DFT results

According to r²SCAN, La2PtSr [R-3m, no. 166] has a colour CIELAB (L*) of 80, a colour CIELAB (a*) of -2, a colour CIELAB (b*) of 10 and a colour CIELAB (C*) of 10.
According to r²SCAN, Ga2LaNiPt [P4/nmm, no. 129] has a permittivity at 633 nm (ε1) of -6.6 and a permittivity at 633 nm (ε2) of 16.
According to r²SCAN, AgAlMg4 [I422, no. 97] has a states at the Fermi level of 0.38 per eV per atom.
At the r²SCAN level, I4O12PdSr [P1, no. 1] shows a nearest neighbours (I–O) of 1.80 Å, a nearest neighbours (Pd–O) of 1.99 Å and a nearest neighbours (Sr–O) of 2.58 Å.
According to r²SCAN, AgNi3Sb4Sr2 [P-4m2, no. 115] has a wavelength (dip in reflectance) of 530 nm and a reflectance (dip in reflectance) of 28 %.
According to r²SCAN+U, Cl4O2PuRb2 [C2/m, no. 12] has a volume of 27 Å³/atom. In experiments on it, the volume is 26.12 Å³/atom (100 K, diffraction).
At the r²SCAN level, Nb6W [R-3, no. 148] shows a shear modulus of 28.6 GPa, a Young's modulus of 81.7 GPa, a Poisson ratio of 0.43, a density of 9.97 g/cm³, a hydrostatic bulk modulus of 190 GPa and a universal anisotropy index of 2.7.
At the r²SCAN+U shifted to the HSE06 gap level, Ruddlesden-Popper F7K3Ni2 shows an onset of direct absorption at 1 per μm of 6.54 eV, a calculated onset above band gap of 0.23 eV, an onset of direct absorption at 10 per μm of 6.67 eV, a direct absorption at 589 nm of 0.00 per μm and an efficiency of an ideal solar cell 0.5 μm thick by direct absorption of 0.0 %.
At the r²SCAN level, PPtSc [Pnma, no. 62] shows a resistivity times mean free path along worst axis of 186 ×10⁻¹⁶ Ω m².
At the r²SCAN+rVV10 level, Br3CsH2 [C2/c, no. 15] shows a distance to the next valence band of 0.08 eV.
At the r²SCAN shifted to the HSE06 gap level, KPH2S2 [C2/c] shows an onset of direct absorption at 1 per μm of 4.69 eV, a calculated onset above band gap of 0.12 eV, an onset of direct absorption at 10 per μm of 5.15 eV, a direct absorption at 589 nm of 0.00 per μm and an efficiency of an ideal solar cell 0.5 μm thick by direct absorption of 0.0 %.
According to r²SCAN, LaH3 [Fm-3m] has a mean electron mass of 0.66 m_e.